First-principles data

| compound | symmetry | case | theory | remark | result | experiment |
|---|---|---|---|---|---|---|
| Co2NiAgAl4 | C2/m | Ir substituting for Co, 1 in 8 | r2SCAN | - | D(E) averaged from about 0.4 eV below to about 0.4 eV above EF 0.431 states/eV per atom | - |
| L12 Pd3Fe | Pm-3m, no. 221 | - | HSE06 | - | D(E) averaged from about 0.4 eV below to about 0.4 eV above EF 0.365 states/eV per atom; electron spin polarization in an energy window around EF -39.78 %; highest spin magnetic moment among all atomic sites 3.846 μ_B | ordered moment = 3 μB (for Fe, neutron diffraction) |
| Ag2Au2Sr | I4/mmm, no. 139 | - | rev-vdW-DF2 | - | D(E) averaged from about 0.4 eV below to about 0.4 eV above EF 0.337 states/eV per atom | - |
| CuIr2Zr | P4/mmm, no. 123 | point defect Au_Ir, with 25% gold | HSE06 | - | D(E) averaged from about 0.4 eV below to about 0.4 eV above EF 0.205 states/eV per atom | - |
| AlPd2Nb | P4/mmm, no. 123 | neutral point defect Nb_Al, supercell of 32 atoms | PBEsol | - | D(E) averaged from about 0.4 eV below to about 0.4 eV above EF 0.685 states/eV per atom | - |
| ordered Sr0.5Ca0.5Ag | Pmma, no. 51 | neutral point defect V_Ag (next to 2 Ag, 6 Ca and 1 Sr), supercell of 32 atoms | HSE06 | - | D(E) averaged from about 0.4 eV below to about 0.4 eV above EF 0.499 states/eV per atom | - |
| Ni3PdFe5Mn | P4mm, no. 99 | - | LDA | doubtful | D(E) averaged from about 0.4 eV below to about 0.4 eV above EF 1.103 states/eV per atom; electron spin polarization in an energy window around EF -30.88 %; highest spin magnetic moment among all atomic sites 2.646 μ_B | - |
| ordered Pt5In0.5Ga2.5 | P2/m, no. 10 | - | r2SCAN | - | D(E) averaged from about 0.4 eV below to about 0.4 eV above EF 0.274 states/eV per atom; VRH shear modulus G 49.93 GPa; E_Hill 137.6 GPa; ΔH_mix relative to Pt5Ga3 (Pbam) and Pt5In3 (Pbam) 18.54 meV/atom; Voigt-Reuss-Hill Poisson ratio ν_VRH 0.378; polycrystalline longitudinal elastic wave velocity vl 3.943 km/s | - |
| AlTi2C MAX phase | - | point defect N_C, 1 in every 8 substituted | r2SCAN | - | D(E) averaged from about 0.4 eV below to about 0.4 eV above EF 0.370 states/eV per atom | - |
| NbS | P-3m1, no. 164 | point defect Li_Nb, 1 in every 18 substituted | GFN1-xTB (tight binding) | - | D(E) averaged from about 0.4 eV below to about 0.4 eV above EF 1.450 states/eV per atom | - |
| Rh6SrAs4 | P-6m2, no. 187 | point defect Ge_As (9-fold site), 1 in every 12 substituted | TM | - | D(E) averaged from about 0.4 eV below to about 0.4 eV above EF 0.477 states/eV per atom | - |
| ZrHfCN | P4mm, no. 99 | neutral point defect V_Hf (next to 4 C and 2 N), supercell of 48 atoms | PBEsol | - | D(E) averaged from about 0.4 eV below to about 0.4 eV above EF 0.238 states/eV per atom | - |
| PbSiGe2 | Amm2, no. 38 | - | SCAN | - | D(E) averaged from about 0.4 eV below to about 0.4 eV above EF 0.096 states/eV per atom | - |
| ZrNbTi6Si8 | P2/m | neutral Ti vacancy (site 4 of 4), 32-atom cell | HSE06 | - | D(E) averaged from about 0.4 eV below to about 0.4 eV above EF 0.418 states/eV per atom | - |
| InNiRh2C | P4/mmm, no. 123 | - | r²SCAN+rVV10 | - | D(E) averaged from about 0.4 eV below to about 0.4 eV above EF 0.556 states/eV per atom | - |
| Ni2TiTe3 | P21/m, no. 11 | - | rev-vdW-DF2 | - | D(E) averaged from about 0.4 eV below to about 0.4 eV above EF 0.815 states/eV per atom | - |
| Ni2Y3DyGe6 | P6/mmm, no. 191 | - | PBEsol | - | D(E) averaged from about 0.4 eV below to about 0.4 eV above EF 0.829 states/eV per atom; electron spin polarization in an energy window around EF -52.43 %; highest spin magnetic moment among all atomic sites 4.598 μ_B | - |
| CaAu6Ge2 | P4/mmm | neutral Au vacancy (14-fold site), 36-atom cell | PBEsol | - | D(E) averaged from about 0.4 eV below to about 0.4 eV above EF 0.330 states/eV per atom | - |
| Zn6AuIr5 | Immm, no. 71 | neutral point defect Au_Ir (site 3 of 3), supercell of 24 atoms | PBEsol | - | D(E) averaged from about 0.4 eV below to about 0.4 eV above EF 0.375 states/eV per atom | - |
| In2AuPd | P4/mmm, no. 123 | point defect Pt_Pd, 1 in every 8 substituted | TM | - | D(E) averaged from about 0.4 eV below to about 0.4 eV above EF 0.275 states/eV per atom | - |
| Rh7Ta | Fm-3m, no. 225 | point defect Fe_Rh (next to 12 Rh), 1 in every 28 substituted | r²SCAN+rVV10 | - | D(E) averaged from about 0.4 eV below to about 0.4 eV above EF 0.952 states/eV per atom; electron spin polarization in an energy window around EF -3.41 %; highest spin magnetic moment among all atomic sites 3.346 μ_B | - |
| delta-WN | P-6m2, no. 187 | point defect Co_W, 1 in every 18 substituted | HSE06 | - | D(E) averaged from about 0.4 eV below to about 0.4 eV above EF 0.353 states/eV per atom | - |
| Zn15Cu | P-6m2, no. 187 | neutral point defect V_Zn (site 3 of 5), supercell of 48 atoms | PBEsol | - | D(E) averaged from about 0.4 eV below to about 0.4 eV above EF 0.198 states/eV per atom | - |
| Ti4SrO8 | R-3m, no. 166 | - | HSE06 | - | D(E) averaged from about 0.4 eV below to about 0.4 eV above EF 0.284 states/eV per atom | - |
| Nb3VTe8 | - | sheet | r2SCAN | not the ground state | D(E) averaged from about 0.4 eV below to about 0.4 eV above EF 0.414 states/eV per atom; electron spin polarization in an energy window around EF 12.29 %; highest spin magnetic moment among all atomic sites 2.116 μ_B | - |
| HfNiAl | P-62m | Fe substituting for Ni (6-fold site), 1 in 9 | WC | - | D(E) averaged from about 0.4 eV below to about 0.4 eV above EF 0.549 states/eV per atom | - |
| Ge3Si3C2 | Pmm2 | neutral Si vacancy (site 1 of 3), 32-atom cell | BLYP | - | D(E) averaged from about 0.4 eV below to about 0.4 eV above EF 0.121 states/eV per atom | - |
| HgRa2As2 | P4/mbm, no. 127 | point defect Se_As, 1 in every 12 substituted | r2SCAN | - | D(E) averaged from about 0.4 eV below to about 0.4 eV above EF 0.316 states/eV per atom | - |
| Mn3Si | Fm-3m | Ir substituting for Mn (next to 8 Mn), 16.7% Ir | v2-sregTM | - | D(E) averaged from about 0.4 eV below to about 0.4 eV above EF 0.689 states/eV per atom; electron spin polarization in an energy window around EF -10.72 %; total magnetic moment per cell 7.932 μ_B; highest spin magnetic moment among all atomic sites 1.887 μ_B | - |
| CuNiIrBa | R3m, no. 160 | point defect Co_Ir, 1 in every 8 substituted | r2SCAN | - | D(E) averaged from about 0.4 eV below to about 0.4 eV above EF 0.677 states/eV per atom; electron spin polarization in an energy window around EF -9.12 %; total magnetic moment per cell 3.16 μ_B; highest spin magnetic moment among all atomic sites 2.074 μ_B | - |
| Cu3S2Cl2 | I213 | - | v2-sregTM | - | D(E) averaged from about 0.4 eV below to about 0.4 eV above EF 0.836 states/eV per atom | - |
| B2 AlNi | - | point defect Ag_Al, 1 in every 16 substituted | LAK | - | D(E) averaged from about 0.4 eV below to about 0.4 eV above EF 0.468 states/eV per atom | - |